DFT results

compound	space group	case	method	remark	result	experiment
orthorhombic TlHgCa3	Pmc2_1, No. 26	compare: mixture	LDA	-	volume in the local-density approximation 28.38 Å^3/atom; E_f (LDA) -0.514 eV/atom	-
hexagonal BeCaSi	P6_3/mmc, No. 194	compare: mixture	LDA	-	volume in the local-density approximation 17.81 Å^3/atom; E_f (LDA) -0.388 eV/atom	-
hexagonal OsHfAs	P-62m, No. 189	compare: mixture	LDA	-	volume in the local-density approximation 15.71 Å^3/atom; E_f (LDA) -0.609 eV/atom	-
PbHfO3	R3c	compare: mixture	LDA	-	volume in the local-density approximation 13.58 Å^3/atom; E_f (LDA) -2.815 eV/atom	PbHfO3 (Pbam): volume 14.10 Å³/atom (100 K, diffraction)
monoclinic AlLi2NaF6	Pc, No. 7	compare: mixture	LDA	-	volume in the local-density approximation 9.32 Å^3/atom; E_f (LDA) -3.407 eV/atom	-
tetragonal La2O2I	P4/nmm, No. 129	compare: mixture	LDA	-	volume in the local-density approximation 24.78 Å^3/atom; E_f (LDA) -2.995 eV/atom	-
tetragonal MnCuF4	I4/mcm, No. 140	compare: mixture	LDA	-	volume in the local-density approximation 10.42 Å^3/atom; E_f (LDA) -1.968 eV/atom; maximum atomic moment m_max within the LDA 4.05 μ_B	-
hexagonal AlNi2Si	P6_3/mmc, No. 194	compare: mixture	LDA	-	volume in the local-density approximation 11.63 Å^3/atom; E_f (LDA) -0.675 eV/atom	-
tetragonal Zr2N2Te	I4/mmm, No. 139	compare: structure	LDA	-	volume in the local-density approximation 16.55 Å^3/atom; E_f (LDA) -1.594 eV/atom	-
rhombohedral Rh3Y2Si	R-3m, No. 166	compare: mixture	LDA	-	volume in the local-density approximation 16.42 Å^3/atom; E_f (LDA) -1.005 eV/atom	-
tetragonal SnRu2Pa2	P4/mbm, No. 127	compare: mixture	LDA	-	volume in the local-density approximation 19.71 Å^3/atom; E_f (LDA) -0.551 eV/atom	-
Na2SO3	P-3	compare: mixture	LDA	-	volume in the local-density approximation 12.26 Å^3/atom; E_f (LDA) -1.930 eV/atom	volume 13.10 Å³/atom (diffraction), formation enthalpy -1090 kJ/mol (trigonal, 298 K)
B2 MgLa	-	compare: elements	LDA	-	volume in the local-density approximation 28.75 Å^3/atom; E_f (LDA) -0.079 eV/atom	volume 31.05 Å³/atom (diffraction), formation enthalpy -0.093232 eV/atom (298 K)
hexagonal SnHgBa	P6_3/mmc, No. 194	compare: mixture	LDA	-	volume in the local-density approximation 31.28 Å^3/atom; E_f (LDA) -0.666 eV/atom	volume 33.17 Å³/atom (diffraction)
CaBe2Ge2-type Ir2YSi2	-	compare: structure	LDA	-	volume in the local-density approximation 16.05 Å^3/atom; E_f (LDA) -1.113 eV/atom	volume 16.12 Å³/atom (293 K, diffraction)
cubic InAg4Sm	F-43m, No. 216	compare: mixture	LDA	4f levels left out	volume in the local-density approximation 18.99 Å^3/atom; E_f (LDA) -0.288 eV/atom	-
rhombohedral V2B2C	R-3m, No. 166	compare: mixture	LDA	-	volume in the local-density approximation 7.95 Å^3/atom; E_f (LDA) -0.664 eV/atom	-
tetragonal CuZr2Sb3	P-4m2, No. 115	compare: mixture	LDA	-	volume in the local-density approximation 20.90 Å^3/atom; E_f (LDA) -0.522 eV/atom	volume 22.51 Å³/atom (diffraction)
tetragonal GaAgPd2	P4/mmm, No. 123	compare: mixture	LDA	-	volume in the local-density approximation 14.38 Å^3/atom; E_f (LDA) -0.464 eV/atom	-
rhombohedral TaBiBa2O6	R-3, No. 148	compare: mixture	LDA	-	volume in the local-density approximation 15.12 Å^3/atom; E_f (LDA) -2.871 eV/atom	-
orthorhombic Lu7Na2K3O13	Pmn2_1, No. 31	compare: mixture	LDA	-	volume in the local-density approximation 13.51 Å^3/atom; E_f (LDA) -3.220 eV/atom	-
tetragonal lithium fluoride (LiF)	P4_2/mnm, No. 136	compare: structure	LDA	-	volume in the local-density approximation 9.68 Å^3/atom; E_f (LDA) -3.120 eV/atom	LiF (Fm-3m): volume 8.17 Å³/atom (diffraction); LiF (rock salt, Fm-3m): formation enthalpy -616 kJ/mol
tetragonal PbKIF2	I4mm, No. 107	compare: structure	LDA	-	volume in the local-density approximation 22.65 Å^3/atom; E_f (LDA) -2.149 eV/atom	-
monoclinic NbCuO3	C2/m, No. 12	compare: unasked	LDA	-	volume in the local-density approximation 13.21 Å^3/atom; E_f (LDA) -2.196 eV/atom	volume 13.54 Å³/atom (diffraction)
tetragonal CrRbF3 perovskite	-	compare: mixture	LDA	-	volume in the local-density approximation 13.93 Å^3/atom; E_f (LDA) -2.577 eV/atom; maximum atomic moment m_max within the LDA 2.98 μ_B	-
orthorhombic Sr(OH)F·H2O	Pmc2_1, No. 26	compare: mixture	LDA	-	volume in the local-density approximation 9.25 Å^3/atom; E_f (LDA) -2.201 eV/atom	-
GdPtSn	F-43m	compare: structure	LDA	-	volume in the local-density approximation 23.38 Å^3/atom; E_f (LDA) -1.005 eV/atom; maximum atomic moment m_max within the LDA 7.00 μ_B	-
TlLu(PO4)2	C2/m	compare: mixture	LDA	-	volume in the local-density approximation 12.70 Å^3/atom; E_f (LDA) -2.577 eV/atom	-
orthorhombic-II hafnium oxide	-	compare: structure	LDA	-	volume in the local-density approximation 9.52 Å^3/atom; E_f (LDA) -3.801 eV/atom	HfO2 (P21/c): volume 11.53 Å³/atom (diffraction); HfO2 (phase not stated): formation enthalpy -271 kcal/mol, or -3.92 eV/atom (298 K)
hexagonal BiCuBa	P6_3/mmc, No. 194	compare: mixture	LDA	-	volume in the local-density approximation 28.58 Å^3/atom; E_f (LDA) -0.568 eV/atom	volume 30.43 Å³/atom (diffraction)
trigonal AgSbCl	P-3m1, No. 164	compare: mixture	LDA	-	volume in the local-density approximation 26.59 Å^3/atom; E_f (LDA) -0.320 eV/atom	-
defect chalcopyrite cadmium indium telluride	-	compare: elements	LDA	-	volume in the local-density approximation 33.19 Å^3/atom; E_f (LDA) -0.312 eV/atom	volume 34.10 Å³/atom (diffraction)